First-principles data

Q: What does r2SCAN give for ordered Sc₀.₂₅In₀.₇₅N (space group Cm)?
A: The cell volume per atom is 15.3 Å³/atom.

Task: estimate the PBE+D3(BJ) result for LuAuH2F2 (space group R3m).
Answer: cell volume per atom 14.6 Å³/atom

Q: What does r2SCAN give for tetragonal SrBi₂Ta₂O₉ (pressurized to 4 GPa)?
A: The cell volume per atom is 13.1 Å³/atom.
In experiments on SrBi2Ta2O9 (I4/mmm) at ambient pressure, the volume is 13.85 Å³/atom (diffraction).

Task: estimate the PBE result for ordered Ta₀.₅Nb₀.₅C (space group P6̄m2).
Answer: cell volume per atom 11.6 Å³/atom